| compound | space group | system | lab value | method | calculated smallest direct gap [eV] |
|---|---|---|---|---|---|
| Be3ZnS2Te2 | R3m | (11-20) surface, 7.7 Å film | - | HSE06 | 3.445 |
| Cd3S5Zn2 (0 1 0) surface | Cm | 8.1 Å thin film | - | HSEsol | 2.816 |
| cotunnite (PbCl2) | Pnma | (010) surface, 6.7 Å film | PbCl2 (Pnma): band gap = 4.86 eV (probably a direct gap, at an unstated temperature, from optical spectra, on microcrystals embedded in NaCl) | HSE06@PBE | 3.618 |
| BeCdSe3Zn (11-20) surface | P3m1 | 7.9 Å thin film | - | HSE06@PBE | 2.850 |
| 1T-HfS2 | P-3m1 | - | - | HSE06@PBE | 2.824 |
| BiSb3Se3Te3 | Cm | 2D slab, 2L | - | PBE+D3 | 0.406 |
| zinc-blende GeSi (1 1 0) surface | F-43m | film thickness: 9.8 Å, termination: H | - | PBE | 1.209 |
| antifluorite lithium selenide (1 1 1) surface | Fm-3m | 10.3 Å thin film | - | PBE | 3.251 |
| rock-salt yttrium nitride (1 1 0) surface | Fm-3m | 6.9 Å thin film | bulk YN (Fm-3m): smallest direct gap = 1.45 eV (powder, optical absorption edge) | SCAN | 1.217 |
| GaIn5Se6 | Cm | 2D slab, 1-layer | - | HSE06@PBE | 2.364 |
| ZrPtSi | F-43m | - | - | GLLB-SC | 2.341 |
| SSe2Sn4Te | Pm | 2D slab, 2L | - | HSE06@PBE | 1.144 |
| CdS2Zn (11-20) surface | R3m | 5.9 Å thin film | - | PBEsol | 2.011 |
| tantala (Ta2O5) | Pmmn | (0 1 0) surface plane, 19.7 Å thin film | bulk Ta2O5 (Amm2): band gap = 4.0 eV (powder, diffuse reflectance) | r²SCAN | 2.455 |
| chalcopyrite silver thiogallate (1 1 0) surface | - | 4.1 Å thin film | bulk AgGaS2 (I-42d): band gap = 2.73 eV | HSE06@PBE | 3.719 |
| cadmium stannate (Cd2SnO4) | Pbam | (0 1 0) surface plane, 10.0 Å thin film | - | PBE | 0.692 |